rev-vdW-DF2 run on 1T-TaSe₂ (P-3m1) finished: density of states within about 0.2 eV of the Fermi energy = 0.528 states/eV per atom, average electron speed at the Fermi level = 5.117 10⁵ m/s
PBE+D3(BJ) run on half-Heusler MgAuSn (F-43m) finished: density of states within about 0.2 eV of the Fermi energy = 0.325 states/eV per atom, average electron speed at the Fermi level = 10.58 10⁵ m/s
rSCAN run on Zr2MoRu3Si3 (Amm2) (remark: doubtful: the average over energy may be far from the value at the Fermi level itself, and can even change the other way) finished: density of states within about 0.2 eV of the Fermi energy = 0.545 states/eV per atom
DFT-PBEsol run on ThRu2Sn2 (I4/mmm) finished: density of states within about 0.2 eV of the Fermi energy = 0.511 states/eV per atom, G_VRH = 29.07 GPa, polycrystalline Young's modulus (Hill) = 81.59 GPa, single-crystal elastic constant C11 = 161.3 GPa, single-crystal elastic constant C12 = 152.6 GPa, single-crystal elastic constant C13 = 105.5 GPa
AM05 run on Pt (Fm-3m) finished: density of states within about 0.2 eV of the Fermi energy = 1.768 states/eV per atom, average electron speed at the Fermi level = 4.349 10⁵ m/s, G_VRH = 69.46 GPa, polycrystalline Young's modulus (Hill) = 193.1 GPa, single-crystal elastic constant C11 = 364.8 GPa, single-crystal elastic constant C12 = 256.9 GPa [measured: shear modulus 61 GPa (polycrystal, 291 K, pure, cast), Young's modulus 169 GPa (polycrystal, 293 K, annealed at 700 °C, dynamic), C11 346.7 GPa (fcc, 298 K), C12 250.7 GPa (single crystal, 300 K)]
LDA (VWN) run on SnPtTe₄ (P2/m) finished: density of states within about 0.2 eV of the Fermi energy = 0.424 states/eV per atom
PBE+D3(BJ) run on TaReS₄ (P-6m2) finished: density of states within about 0.2 eV of the Fermi energy = 0.675 states/eV per atom, electron spin polarization in an energy window around E_F = 10.71 %, largest atomic spin magnetic moment = 0.262 Bohr magnetons
DFT-PBE run on PbGe (F-43m) finished: density of states within about 0.2 eV of the Fermi energy = 0.165 states/eV per atom, average electron speed at the Fermi level = 8.111 10⁵ m/s
DFT-PBEsol run on Pt₂Zn₃ (P6₃/mmc), at the lattice parameters of Pt₂Sn₃ finished: density of states within about 0.2 eV of the Fermi energy = 0.403 states/eV per atom
DFT-PBE run on ScFeGe (P-62m) finished: density of states within about 0.2 eV of the Fermi energy = 0.979 states/eV per atom, electron spin polarization in an energy window around E_F = -48.28 %, largest atomic spin magnetic moment = 1.982 Bohr magnetons [measured: ordered moment 0.53 μB (hexagonal Fe2P-type, single crystal, for Fe, 4 K, single-crystal neutron diffraction)]
DFT-PBEsol run on delta′-NbN (P63/mmc), started as NiAs type finished: density of states within about 0.2 eV of the Fermi energy = 0.304 states/eV per atom, average electron speed at the Fermi level = 4.644 10⁵ m/s
WC run on CoCu₂In (P4mm) finished: density of states within about 0.2 eV of the Fermi energy = 0.696 states/eV per atom, average electron speed at the Fermi level = 3.394 10⁵ m/s, electron spin polarization in an energy window around E_F = -22.01 %, largest atomic spin magnetic moment = 0.596 Bohr magnetons